DFT results

Crystal & measured & Method & Atomic volume [Å^3/atom] \\
\hline
anatase-type zirconia & ZrO2 (P21/c): volume = 11.88 Å³/atom (diffraction) & LDA & 13.9 \\
fcc lanthanum & volume = 37.03 Å³/atom (diffraction) & r2SCAN & 36.9 \\